hexagonal CsLaTi2Se6 (No. 187) by PBEsol → mean atomic volume 23.9 Å³/atom
WMoS4 (P-6m2), -1.2% uniaxial strain along [11-20] by PBE+D3(BJ) → mean atomic volume 17.2 Å³/atom
orthorhombic ordered Zr0.5Ti0.5Si2 (No. 38), (001) biaxial strain, ε = +2% by PET-MAD-S 1.6 (machine-learned potential) → mean atomic volume 15.8 Å³/atom
B2 RhFe (Pm-3m) by SCAN → mean atomic volume 13.4 Å³/atom; vs measured: volume 13.41 Å³/atom (diffraction)
tetragonal Y5Ni2Bi (No. 140) by PBE → mean atomic volume 25.1 Å³/atom
trigonal LiCrS2 (No. 164) by SevenNet-l3i5 (machine-learned potential) → mean atomic volume 15.9 Å³/atom; vs measured: volume 15.57 Å³/atom (diffraction)
orthorhombic potassium metaniobate (No. 38) by LDA → mean atomic volume 12.5 Å³/atom; vs measured: volume 12.94 Å³/atom (diffraction)
half-Heusler yttrium platinum bismuth by r2SCAN → mean atomic volume 25.1 Å³/atom